Relaxed structures from a DFT study of Ru on W's site in WS2 (P63/mmc)

They can include metastable forms and reference structures, such as a clean host or a free molecule. Learned potentials proposed many of the starting structures, and made any amorphous part.

A periodic cell (RuS36W17, charge -1, atomic moments summing to 0.8 μB), relaxed in r2SCAN+rVV10 with forces of up to 0.24 eV/Å left:
54
Lattice="9.5115 0 0 4.7557 8.2372 0 0 0 12.4942" pbc="T T T"
S 1.668 0.842 1.55
S 4.772 0.882 1.543
S 6.263 3.686 1.54
S 9.449 3.689 1.516
S 7.947 6.4 1.538
S 7.959 1.019 1.634
S 3.124 3.631 1.574
S 4.754 6.438 1.582
S 11.115 6.4 1.563
W 3.181 1.76 3.129
W 6.256 1.887 3.114
W 11.04 4.55 3.106
W 4.705 4.577 3.118
W 7.829 4.582 3.09
W 6.411 7.3 3.143
W 9.525 7.291 3.117
W 12.669 7.354 3.12
Ru 9.744 1.552 3.197
S 7.951 0.989 4.619
S 9.456 3.533 4.558
S 4.785 0.881 4.7
S 3.119 3.64 4.663
S 6.279 3.69 4.679
S 4.743 6.422 4.673
S 7.965 6.359 4.695
S 11.111 6.383 4.665
S 1.727 0.814 4.766
S 3.166 1.821 7.818
S 6.334 1.822 7.817
S 9.506 1.82 7.815
S 4.746 4.568 7.816
S 7.92 4.564 7.816
S 11.087 4.566 7.814
S 6.335 7.308 7.818
S 9.506 7.312 7.817
S 12.673 7.313 7.815
W 1.585 0.909 9.374
W 4.757 0.91 9.377
W 7.926 0.911 9.375
W 3.167 3.657 9.375
W 6.339 3.656 9.375
W 9.511 3.655 9.377
W 4.752 6.403 9.375
W 7.926 6.399 9.376
W 11.095 6.4 9.377
S 3.163 1.82 10.935
S 6.337 1.82 10.937
S 9.506 1.819 10.935
S 4.746 4.568 10.934
S 7.921 4.564 10.938
S 11.088 4.565 10.938
S 6.334 7.31 10.934
S 9.505 7.309 10.935
S 12.674 7.314 10.937
